Computed values

BEEF-vdW run on L12 NbIr3 finished: volume per atom = 15.2 Å3/atom [lab value: volume = 14.75 Å³/atom (diffraction)]
rigid-ion Morse (force field) run on tetragonal BaCaO2 (P4/mmm) finished: volume per atom = 17.5 Å3/atom
r²SCAN run on La2ZnTiO6 (P21/c) finished: volume per atom = 12.4 Å3/atom [lab value: volume = 12.33 Å³/atom (diffraction)]
GGA-PBEsol run on tetragonal Ti2NiSi2 (P4/mbm) finished: volume per atom = 13.6 Å3/atom
SevenNet-l3i5 (machine-learned potential) run on monoclinic ScInGaAlAs4 (Pm) finished: volume per atom = 26.5 Å3/atom
HSE run on trigonal Y2CN2O2 (P-3m1) finished: volume per atom = 13.9 Å3/atom
GGA-PBEsol run on tetragonal NaAg2Cl3 (I4/mmm) finished: volume per atom = 20.6 Å3/atom
GGA-PBEsol run on monoclinic TaNb6Mo2 (C2/m) finished: volume per atom = 17.0 Å3/atom